When Fe2O(AsO4) (space group Cc) is calculated with GGA-PBEsol, the cell volume per atom is 12.1 Å³/atom. We ran HSE on Tl₂MoSiF₆ (space group Fm-3m) and found that its cell volume per atom is 18.9 Å³/atom. When Be₂AlB₂ (space group P6₃/mmc) is calculated with r²SCAN, the cell volume per atom is 9.0 Å³/atom. When BaZnSnAs₂ (space group P-3m1) is calculated with r²SCAN, the cell volume per atom is 28.0 Å³/atom. When LiCo₃Rh₄ (space group P4/mmm) is calculated with r²SCAN, the cell volume per atom is 12.8 Å³/atom. We ran r²SCAN on Ba₂CeWO₆ (space group Fm-3m) and found that its cell volume per atom is 15.7 Å³/atom. We ran r²SCAN+rVV10 on Na2CrF4 (space group P21/c) and found that its cell volume per atom is 12.4 Å³/atom. In experiments on it, the volume is 12.92 Å³/atom (diffraction). When RbK₄AlO₄ (space group Pmmn) is calculated with r²SCAN, the cell volume per atom is 19.4 Å³/atom. When BaSrAuCl2F3 (space group Cmme) is calculated with r²SCAN, the cell volume per atom is 21.8 Å³/atom. We ran r²SCAN+rVV10 on AcZn₂Si₂ (space group I4/mmm) and found that its cell volume per atom is 19.5 Å³/atom. When SrRh₂Bi₂ (space group P3₂21) is calculated with GGA-PBEsol, the cell volume per atom is 26.0 Å³/atom. When Ba₂ZnN₂ (space group I4/mmm) is calculated with r²SCAN+rVV10, the cell volume per atom is 22.1 Å³/atom. In experiments on it, the volume is 22.51 Å³/atom (diffraction). We ran r²SCAN on LiRuO₃ (space group R-3) and found that its cell volume per atom is 10.6 Å³/atom. When Cs₂WO₄ (space group Pnma) is calculated with HSEsol, the cell volume per atom is 22.9 Å³/atom. When AgPdMoCl₆ (space group C2/m) is calculated with r²SCAN+U+rVV10, the cell volume per atom is 23.3 Å³/atom. When BaI₂ (space group Cmce) is calculated with GGA-PBE, the cell volume per atom is 60.0 Å³/atom. Measurements on BaI2 (Pnma) find a volume of 42.18 Å³/atom (diffraction). When NpZrCN (space group P4/nmm) is calculated with r²SCAN, the cell volume per atom is 14.1 Å³/atom. We ran r²SCAN on RbBaBr₃ (space group Pnma) and found that its cell volume per atom is 38.2 Å³/atom. When PH3S (space group P-1) is calculated with r²SCAN+D4, the cell volume per atom is 14.8 Å³/atom. We ran r²SCAN on LaPt (space group Cmcm) and found that its cell volume per atom is 25.3 Å³/atom. We ran HSE on wolframite-type ScTaO₄ (space group P2/c) and found that its cell volume per atom is 11.6 Å³/atom. When HfRhGe (space group P-62m) is calculated with GGA-PBEsol, the cell volume per atom is 16.0 Å³/atom. When CsScO₂ (space group P6₃/mmc) (no spin) is calculated with GGA-PBE, the cell volume per atom is 16.4 Å³/atom. We ran r²SCAN+rVV10 on alpha-ZrNCl (space group Pmmn) and found that its cell volume per atom is 19.6 Å³/atom. In experiments on ZrNCl (R-3m), the volume is 17.29 Å³/atom (diffraction).